Simulation summary

Calculations on In2CO (space group P3m1) with PBE yield a lattice parameter a of 3.697 Å, a length of lattice vector c of 5.736 Å, a volumetric mass density of 6.302 g cm⁻³ and an average nearest-neighbor distance ⟨dNN⟩ of 2.208 Å.
Calculations on HfO₂ (space group P4₂/nmc) (15 GPa) with PBE yield a dilatation ΔV/V of -6.806 %.
Calculations on PbGe₃S₂Se₂ (space group Imm2) with optB88-vdW yield a hole conductivity effective mass (directional harmonic mean) of 0.246 m_e.
Calculations on Al₅Ga₂N₇ (space group R3m) with PBEsol yield a computed band gap of 2.9 eV.
With PBE, we obtain for LaPd2Ge2 (space group I4/mmm) (+2.25% shear strain between [100] and [001]) a DOS within ~0.2 eV of EF of 0.566 states/eV per atom, an energy difference ΔE with respect to the unstrained lattice of 1.514 meV/atom and a shearing stress of 1.090 GPa.
Calculations on Mo₃AgS₃ (space group P6₃/m) with GFN1-xTB (tight binding) (remark: without LO-TO splitting) yield a highest optical phonon frequency at Γ of 242 cm⁻¹.
Calculations on a 2D slab of GaTe with HSE03 yield an electron affinity of 3.7 eV.
Calculations on K₂PdO₂ (space group Immm) with rSCAN yield an average volume per atom of 17 Å³/atom.
With PBEsol, we obtain for PbGe₂SiO₈ (space group Cmmm) (constrained to the SnGe₂SiO₈ lattice) a lowest q = 0 optical phonon frequency ν_opt (minus sign if imaginary) of 87.30 cm⁻¹.
With HSE06, we obtain for 1T-SnSe2 (space group P-3m1) a computed band gap of 1.0 eV. In the lab, it shows a band gap of 1.31 eV (indirect absorption edge at 5-300 K).
Calculations on V2CrO6 (space group I-42m) with MACE-MPA-0 (machine-learned potential) yield a bulk elastic modulus of 144 GPa.
Calculations on MoRuNi₂ (space group Pmmm) (constrained to the MoFeNi₂ lattice) with PBEsol yield an average nearest-neighbor distance ⟨dNN⟩ of 2.489 Å and a mean distance between the ruthenium site and the 12 closest atoms of 2.544 Å.